Simulation summary

When O5 Sn1 W1 (I4mm) is calculated with SCAN, the electron effective mass is 1.31 mₑ. We ran DFT (PBEsol) on C1 N4 Ti5 (R-3m) (-2% equibiaxial strain in (0001)) and found that its cell volume per atom is 9.2 Å³ per atom. When black arsenic (under uniaxial strain of +3% in the [001] direction) is calculated with PBE+D3(BJ), the longest center-to-vertex distance in the As coordination polyhedron is 2.506 angstrom and the strain averaged over the two transverse directions is -0.591 %. When perovskite BaZrS3 (Pnma) (-1.5% biaxial strain in the (010) plane) is calculated with DFT (PBEsol), the longest center-to-vertex distance in the Ba coordination polyhedron is 3.414 angstrom and the lattice strain perpendicular to the (010) planes is 1.147 %. When ordered Ga<sub>0.75</sub>Al<sub>0.25</sub>P<sub>0.75</sub>As<sub>0.25</sub> (R3m) (+2% equibiaxial strain in (0001)) is calculated with PET-OMAD-S+D3(BJ) (machine-learned potential), the strain-induced change in total energy is 8.338 meV/atom and the half-trace of the in-plane stress tensor (compression negative) is 3.244 GPa. We ran DFT-LDA on manganese bismuth (P6<sub>3</sub>/mmc) (+2.4% equibiaxial strain in (0001)) and found that its magnetization M is 1.64 μB/atom. In the lab, unstrained MnBi (NiAs type, P63/mmc) shows a saturation moment per atom of 1.98 μB (annealed above 200 C). We ran RPBE on Al1 Ga1 In1 P3 (P3m1) and found that its electron effective mass is 0.11 mₑ. When Ga2 In1 O6 Sc1 (R3) (+0.75% equibiaxial strain in (0001)) is calculated with DFT (PBEsol), the strain-induced change in total energy is 1.339 meV/atom and the half-trace of the in-plane stress tensor (compression negative) is 2.880 GPa. When CaGe2 (P6/mmm) (on the lattice of EuGe2) is calculated with DFT (PBE), the D(E) averaged from about 0.2 eV below to about 0.2 eV above E<sub>F</sub> is 0.386 states/eV per atom and the avg. Fermi velocity v<sub>F</sub> is 7.794 10⁵ m/s. We ran DFT (PBEsol) on lanthanum digermanide (P6/mmm) and found that its D(E) averaged from about 0.2 eV below to about 0.2 eV above E<sub>F</sub> is 0.688 states/eV per atom and its avg. Fermi velocity v<sub>F</sub> is 5.432 10⁵ m/s. We ran GFN1-xTB (tight binding) on Si2CGe (R3m) (+1% uniaxial strain along [0001]) and found that its D(E) averaged from about 0.2 eV below to about 0.2 eV above E<sub>F</sub> is 0.131 states/eV per atom, its strain-induced change in total energy is 1.216 meV/atom and its applied uniaxial stress (σ > 0 for tension) is 2.188 GPa. We ran DFT (PBE) on Ge1 Si3 Sn2 (Imm2) (under uniaxial strain of +3% in the [010] direction) and found that its cell volume per atom is 26.2 Å³ per atom. When SrNbO2Se (P4/mmm) is calculated with DFT-LDA, the D(E) averaged from about 0.2 eV below to about 0.2 eV above E<sub>F</sub> is 0.306 states/eV per atom. When CrB-type nickel monoboride (under uniaxial strain of -1.5% in the [001] direction) is calculated with DFT (PBEsol), the longest center-to-vertex distance in the B coordination polyhedron is 1.774 angstrom and the strain averaged over the two transverse directions is 0.529 %. When Re1 S4 W1 (P2<sub>1</sub>/m) is calculated with DFT-LDA, the D(E) averaged from about 0.4 eV below to about 0.4 eV above E<sub>F</sub> is 0.324 states/eV per atom. When Al1 N5 Sc3 Y1 (Cm) (+1% equibiaxial strain in (010)) is calculated with PET-OMat-S+D3(BJ) (machine-learned potential), the cell volume per atom is 11.6 Å³ per atom. When ordered Ga<sub>0.5</sub>Al<sub>0.5</sub>N (P3m1) is calculated with LDA (VWN), the reciprocal of the direction-averaged inverse hole effective mass is 0.661 mₑ. We ran DFT (PBE) on NbWGeSi3 (Amm2) (+1.2% biaxial strain in the (100) plane) and found that its cell volume per atom is 15.0 Å³ per atom. We ran DFT (PBEsol) on ordered Ge<sub>1.5</sub>Si<sub>1.5</sub>N<sub>4</sub> (Pm) (at a pressure of 6 GPa) and found that its longest center-to-vertex distance in the Ge coordination polyhedron is 1.842 angstrom and its relative change in volume ΔV/V<sub>0</sub> is -2.667 %. We ran DFT-LDA on NiAs-type MnSe (P63/mmc) (-2% biaxial strain in the (0001) plane) and found that its lowest optical phonon frequency at Γ (imaginary shown as negative) is 121.9 cm^-1. We ran rev-vdW-DF2 on Al1 B1 Sb2 (Pmma) (at a pressure of 3 GPa) and found that its longest center-to-vertex distance in the Sb coordination polyhedron is 2.330 angstrom and its relative change in volume ΔV/V<sub>0</sub> is -18.77 %. When ordered Sn<sub>0.625</sub>Ge<sub>0.375</sub> (Cm) (Cm ordered phase, 50% dissimilar pairs) is calculated with MACE-MPA-0 (machine-learned potential), the cell volume per atom is 30.9 Å³ per atom. We ran r2SCAN meta-GGA on Mg3FeSi2O8 (Pmc21) (+2% biaxial strain in the (001) plane) and found that its magnetization M is 0.29 μB/atom. When Au2 Cu1 Sn1 (C2/m) (at a pressure of 0.5 GPa) is calculated with MACE-MPA-0 (machine-learned potential), the cell volume per atom is 18.4 Å³ per atom. We ran WC on manganese telluride (P6<sub>3</sub>/mmc) (+2% equibiaxial strain in (11-20)) and found that its magnetization M is 0.00 μB/atom. We ran DFT-LDA on rocksalt germanium selenide (Fm-3m) and found that its cell volume per atom is 21.0 Å³ per atom. In the lab, GeSe (Pnma) shows a volume of 22.91 Å³/atom (diffraction). When gallium nitride is calculated with PW91, the lowest optical phonon frequency at Γ (imaginary shown as negative) is 133.5 cm^-1. We ran DFT-LDA on ordered Si<sub>0.5</sub>Ge<sub>0.5</sub> (Cm) (uniaxially strained by +2.4% along [010], zero transverse strain) and found that its reciprocal of the direction-averaged inverse hole effective mass is 0.148 mₑ. When Ga2 In1 N6 Sc3 (P3m1) (-3.6% equibiaxial strain in (0001)) is calculated with DFT (PBEsol), the lowest optical phonon frequency at Γ (imaginary shown as negative) is 79.87 cm^-1. We ran MACE-MPA-0 (machine-learned potential) on wurtzite InP (P63mc) and found that its G<sub>Hill</sub> is 28.24 GPa, its E<sub>VRH</sub> is 74.00 GPa, its single-crystal elastic constant C11 is 105.4 GPa, its single-crystal elastic constant C12 is 55.41 GPa, its single-crystal elastic constant C13 is 37.12 GPa and its single-crystal elastic constant C33 is 115.7 GPa. Experiment gives InP (F-43m) a shear modulus of 34.3 GPa (isotropic average of measured elastic constants) and a Young's modulus of 86 GPa. When potassium arsenite (R-3m) is calculated with MACE-MPA-0 (machine-learned potential), the G<sub>Hill</sub> is 45.46 GPa, the E<sub>VRH</sub> is 114.5 GPa, the single-crystal elastic constant C11 is 166.8 GPa, the single-crystal elastic constant C12 is 55.25 GPa, the single-crystal elastic constant C13 is 41.14 GPa and the single-crystal elastic constant C33 is 119.1 GPa. We ran r2SCAN meta-GGA on In2 La1 Sn1 (P4/mmm) (cell parameters taken from LaSnPb<sub>2</sub>) (remark: doubtful) and found that its D(E) averaged from about 0.2 eV below to about 0.2 eV above E<sub>F</sub> is 0.639 states/eV per atom and its avg. Fermi velocity v<sub>F</sub> is 5.611 10⁵ m/s.